[DFT-PBEsol] Sn3Si (P3m1, trigonal): lowest optical phonon at the zone centre (negative if imaginary) = 34.52 cm⁻¹
[DFT-PBE] LiH (P63/mmc, hexagonal): shear modulus (Hill average) = 21.00 GPa, Young's modulus (Hill average) = 51.03 GPa, Poisson's ratio (Hill average) = 0.215; vs experiment: LiH (Fm-3m): shear modulus 35.9 GPa (polycrystal, 298 K, 6Li isotope, ultrasound), Young's modulus 77.6 GPa (polycrystal, 298 K, 7Li isotope, ultrasound), Poisson's ratio 0.106 (isotropic average of measured elastic constants)